First-principles data

SevenNet-0 (machine-learned potential) gives Hg2NbF6 [P-31m] a volume per atom of 18.5 Å³/atom.

DFT (r2SCAN) predicts that a (101) slab of Ca2LaAu2 (~8 Å thick, indexed on the ordered crystal's axes, outermost Ca replaced by Sr) has a D(E) averaged from about 0.2 eV below to about 0.2 eV above EF of 0.816 states/eV per atom.

DFT-PBEsol predicts that Sn2MnTe4 [C2/m] (remark: without LO-TO splitting) has a highest optical phonon frequency at Γ of 195 cm⁻¹.

DFT-PBEsol gives VMoRu6 [Amm2] a volume per atom of 13.5 Å³/atom.

hybrid DFT (HSE06) predicts that the (110) facet of lithium magnesium nitride (LiMgN) [F-43m] (film 8.8 angstroms in thickness) has a calculated Eg^dir of 2.362 eV. In experiments on bulk LiMgN (alloy, Fm-3m), the band gap is 3.2 eV (photoacoustic spectroscopy).

r²SCAN+SOC gives Zr_La in La2InGe2 [P4/mbm] (25% Zr-doped) a D(E) averaged from about 0.4 eV below to about 0.4 eV above EF of 0.404 states/eV per atom.

DFT-PBEsol gives the (100) facet of ordered In0.8Ga0.2P [I-4] (film 13.7 angstroms in thickness) an E_surf of 0.98 J/m2.

rVV10 predicts that Pb substituting for In in MgInF5 [C2/c] (1 in 4) has a calculated maximum bandgap in the neighbourhood of the Fermi energy of 2.758 eV and a calculated gap between the highest occupied and lowest unoccupied levels of 0.074 eV.